First-principles data

| formula | theory | volume per atom [Å³ per atom] | experiment |
|---|---|---|---|
| β-Nb₃Br₈ | HSE06+D3 | 24.5 | volume = 25.64 Å³/atom (diffraction) |